Calculated properties

We ran PBEsol on Ti4ZnInC2 (No. 187) and found that its K0 is 135 GPa.
When Au2Al2SSe3 (No. 5) is calculated with r2SCAN+D3(BJ)-ATM, the average ε∞ is 6.713 and the static refractive index n(0) averaged over directions is 2.591.
We ran PBEsol+D3(BJ) on Cs2ZnGeCl6 (No. 225) and found that its CBM effective mass is 0.30 m0.
We ran evGW@r2SCAN on 3C-AlN (strained +2.25% in shear between [110] and [001]) and found that its computed direct band gap is 6.667 eV. Experimentally, AlN (F-43m) has a smallest direct gap of 5.93 eV (film, spectroscopic ellipsometry).
When In6P4SbAs (No. 8) is calculated with HSE06, the computed energy band gap is 0.40 eV.
We ran r2SCAN on TiNbC2 (No. 187) and found that its electrical resistivity at 300 K is 16.4 μΩ-cm.
When LaZrTaO6 (No. 163) is calculated with MVS, the CBM effective mass is 1.86 m0.
We ran PBEsol on SrCd2Br5Cl (Cm) and found that its computed direct band gap is 3.124 eV.
We ran r2SCAN on AlSbO4 (P2/c) and found that its average ε∞ is 3.752 and its static refractive index n(0) averaged over directions is 1.937.
We ran r2SCAN on GaAlBAs3 (No. 20) (remark: without LO-TO splitting) and found that its highest Γ-point phonon frequency is 587 1/cm.
When Y2GeC (No. 166) (keeping the Y2SnC lattice) is calculated with r2SCAN+SOC, the computed energy band gap is 0.00 eV.
When Mg3ZnSi2O8 (No. 8) is calculated with r2SCAN, the lowest optical phonon frequency at Γ (imaginary shown as negative) is 79.51 1/cm.
When SrZn5 (P6/mmm) is calculated with LDA, the formation energy is -0.11 eV/atom.
We ran r2SCAN on MgNbRh2 (No. 123) and found that its stiffness matrix element C13 is 130.6 GPa, its stiffness matrix element C33 is 169.0 GPa, its stiffness matrix element C44 is 69.16 GPa, its polarization-averaged intraband plasma energy is 5.160 eV, its Drude plasma frequency for light polarized in the basal plane is 4.483 eV and its c-axis unscreened plasma energy is 6.300 eV.
We ran HSE06 on AlB2P2As (No. 44) (P = 7.5 GPa) and found that its largest B–ligand distance in the first coordination shell is 2.047 Å and its volumetric change is -5.134 %.
We ran r2SCAN on MgCd2S2Se (No. 44) (P = 1 GPa) and found that its atomic volume is 25.2 Å^3/atom.
We ran HISS on MoSiGe (No. 153) (P = 9 GPa) and found that its computed direct band gap is 1.229 eV.
When CdMg6S7 (R3m) is calculated with r2SCAN (remark: without LO-TO splitting), the highest Γ-point phonon frequency is 420 1/cm.
We ran r2SCAN on Zr2PdIrCu2In2 (No. 115) and found that its electrical resistivity at 300 K is 63.6 μΩ-cm.
When rutile SnO2 (P42/mnm) (+1.5% shear strain between [001] and [110]) is calculated with SOGGA, the energy relative to the unstrained structure is 0.768 meV per atom and the stress in shear is 1.339 GPa.
We ran PET-MAD-S 1.6 (machine-learned potential) on TiPdSn (F-43m) (on the lattice of HfPdSn) and found that its lowest optical phonon frequency at Γ (imaginary shown as negative) is 167.3 1/cm.
When LaScNi2Sn2 (No. 164) is calculated with MACE-MPA-0 (machine-learned potential), the lowest optical phonon frequency at Γ (imaginary shown as negative) is 59.90 1/cm.
When α-quartz GeO2 (P3121) (+1.5% biaxial strain in the (0001) plane) is calculated with PBEsol (remark: without LO-TO splitting), the highest Γ-point phonon frequency is 905 1/cm. Experiment gives unstrained GeO2 (P3121) a highest zone-centre phonon of 960 cm⁻¹ (Raman).
We ran HSE06 on CuYGe (P63mc) and found that its stiffness matrix element C33 is 81.67 GPa, its stiffness matrix element C44 is 71.89 GPa, its Poisson's ratio from the Hill-averaged bulk and shear moduli is 0.231, its polycrystalline P-wave velocity is 4.963 km/s, its transverse acoustic velocity vT in polycrystalline form is 2.936 km/s and its θD from elastic constants is 362.5 K.